r2SCAN meta-GGA run on YBO2Se [Cmc21] finished: lattice constant a = 5.632 Å, lattice constant b = 16.48 Å, lattice constant c = 4.183 Å [lab value: a = 5.662, b = 16.586 Å (on the paper's own axes)]
DFT (PBEsol) run on Sc2Zr3TiNb2C8 [C2/m] finished: density of states within about 0.4 eV of the Fermi level = 0.186 states/eV per atom, highest zone-centre vibration of the computed cell = 698.1 cm⁻¹, energy of mixing from ScZr2NbC4 and ScTi2NbC4 in the Imma structure = 15.01 meV/atom
WC run on La2NiAu2(010) slab [C2/m], thickness t = 8.0 Å finished: density of states within about 0.2 eV of the Fermi level = 0.687 states/eV per atom
r2SCAN meta-GGA run on Ga2STe2(100) slab [Imm2], thickness t = 12.3 Å finished: surface energy = 0.35 J/m2
r2SCAN meta-GGA run on La2Ni2Ga [C2/c], zinc incorporated on the gallium sublattice (Zn_{Ga}), site fraction 1/6 finished: lattice constant a = 9.519 Å, lattice constant b = 5.559 Å, lattice constant c = 8.003 Å, mean distance from the doped site to its 4 nearest neighbours = 2.611 Å, change in volume per atom = -0.045 %
r2SCAN meta-GGA run on GdS2 (gadolinium disulfide) [P21/c], (001)-oriented surface, thickness t = 11.6 Å finished: surface energy = 0.82 J/m2
DFT (PBEsol) run on CoPt3(110) slab [Pmmm], thickness t = 8.8 Å finished: surface energy = 1.90 J/m2
DFT (PBEsol) run on GeSi13 [C2], neutral Si vacancy (site 5 of 7), 56-atom cell, Ge-rich (remark: doubtful) finished: formation energy = 3.46 eV
HISS run on HfNbCSn, (10-10) film, about 8 Å thick, with Pb for the outermost Sn finished: theoretical band gap = 0.00 eV
r2SCAN meta-GGA run on YV2Al4(101) slab [I4/mmm], thickness t = 8.2 Å finished: mean distance to the nearest neighbour = 2.570 Å, distance between the film's outermost nuclei = 6.571 Å, shortest distance between two atoms = 2.220 Å
MGGAC run on RuIr4 [I4/m] finished: density of states within about 0.2 eV of the Fermi level = 0.859 states/eV per atom
HSE06 hybrid DFT run on MnHfF6 [R-3] (remark: doubtful) finished: magnetic moment = 0.62 μB/atom
vdW-DF3-opt1 run on Ti3Nb3Ge4 [C2], antimony incorporated on the germanium sublattice (Sb_{Ge}) (site 2 of 3), site fraction 1/12 finished: density of states within about 0.4 eV of the Fermi level = 0.489 states/eV per atom
DFT (PBEsol) run on Mg2PbSnSe4 [Pmm2], neutral selenium-site vacancy (V_{Se}) (site 2 of 4), supercell size: 32 atoms finished: theoretical widest gap near the Fermi level = 0.295 eV, theoretical gap between filled and empty levels = 0.295 eV
HSE06 hybrid DFT run on Sc2In10CN11 [P1] finished: theoretical widest gap near the Fermi level = 1.386 eV, theoretical gap between filled and empty levels = 1.386 eV, largest spin moment on one atom = 0.597 μB
DFT-LDA run on Si5C3(11-20) slab [P3m1], thickness t = 7.9 Å (remark: doubtful: it includes the strain energy of another functional's geometry) finished: surface energy = 1.55 J/m2
N12 run on InAlSbAs(11-20) slab [P3m1], thickness t = 13.0 Å finished: electron affinity = 3.84 eV
MACE-MPA-0 (machine-learned potential) run on Mg4TaNbO9 [P3c1] finished: volume = 11.2 Å³/atom
r2SCAN+SOC run on Ca2Rh4InGa3 [P-4m2], neutral Ga vacancy (5-fold site), 30-atom cell, from the pure elements finished: formation energy = 2.67 eV
vdW-DF-C09 run on NaSrRhF6 [P312], neutral F vacancy, 27-atom cell finished: net spin moment of the cell = 1 μB, largest spin moment on one atom = 0.803 μB
HSE06 hybrid DFT run on TbRh2Ge2 [I4/mmm], (100) surface, 6.1 Å film finished: density of states within about 0.2 eV of the Fermi level = 0.378 states/eV per atom, spin polarisation near the Fermi level = 17.18 %, largest spin moment on one atom = 6.141 μB
r2SCAN meta-GGA run on K2CdGeO4(100) slab [I-4], thickness t = 8.8 Å finished: surface energy = 0.60 J/m2
DFT (PBEsol) run on K2VCl3F [Immm] (remark: not the ground state) finished: elastic Debye temperature = 278.4 K
LAK run on Rb2PdI6 (rubidium hexaiodopalladate(IV)) [Fm-3m], (111)-oriented surface, thickness t = 6.4 Å finished: theoretical band gap = 0.73 eV
HSE06 hybrid DFT run on PtAu5Sn6Sb6 [P1], middle pair (remark: doubtful) finished: density of states within about 0.4 eV of the Fermi level = 0.417 states/eV per atom
MS0 run on InGaSeTe [R3m], neutral gallium-site vacancy (V_{Ga}) (next to 1 In and 3 Se), 32-atom cell, μi = μi(pure element) (remark: doubtful: it includes the strain energy of another functional's geometry) finished: formation energy = 2.08 eV
rev-vdW-DF2 run on Nb6SnWS16 [Pm] finished: mean distance from W to its 6 nearest neighbours = 2.419 Å, mean distance from Sn to its 6 nearest neighbours = 2.599 Å
r2SCAN meta-GGA run on Ga2Al3N3P2 [R3m], germanium incorporated on the phosphorus sublattice (Ge_{P}) (next to 1 Al and 3 Ga), site fraction 1/8 finished: lattice constant a = 3.386 Å, lattice constant c = 43.05 Å, mean distance from the doped site to its 4 nearest neighbours = 2.336 Å, change in volume per atom = 0.263 %
r2SCAN meta-GGA run on Ge7Si4C [Cm], neutral silicon-on-germanium antisite defect (Si_{Ge}) (site 5 of 7), supercell size: 36 atoms finished: mean outward shift of the defect site's first shell of neighbours = -0.033 Å, largest shift of a host atom = 0.034 Å
PBEsol+DMFT run on NiCu3Al2 [P3m1] finished: largest lasting moment of a d shell in the paramagnet = 0.292 μB, largest instantaneous moment of a d shell = 1.012 μB
r2SCAN meta-GGA run on Nb3B2 [P4/mbm], Al substituting for Nb (6-fold site), 1 in 18 finished: lattice constant a = 6.198 Å, lattice constant c = 3.292 Å, mean distance from the doped site to its 6 nearest neighbours = 2.492 Å, change in volume per atom = -0.363 %
HSE06 hybrid DFT run on Al2BP2As [P3m1], Sb substituting for P (next to 1 B), 1 in 18 finished: theoretical widest gap near the Fermi level = 1.806 eV, theoretical gap between filled and empty levels = 1.806 eV